Simulation summary

We ran r2SCAN on zinc-blende GaP (No. 216) and found that its atomic volume is 20.2 Å³/atom. When it is measured, the volume is 20.24 Å³/atom (diffraction).
When ZrTeO5 (No. 38) is calculated with PBEsol, the E_form is -1.89 eV per atom.
We ran PET-OMat-S (machine-learned potential) on Ta3NbC4 (Cmmm) (remark: without LO-TO splitting) and found that its highest phonon wavenumber at q = 0 (without LO–TO splitting) is 657 cm⁻¹.
We ran PBEsol on Cu8O2SeS (F-43m) (-3% biaxial strain in the (001) plane, other dimensions held) and found that its harmonic mean of the directional hole effective masses is 0.303 m0 and its average in-plane normal stress (+ tensile, − compressive) is -6.493 GPa.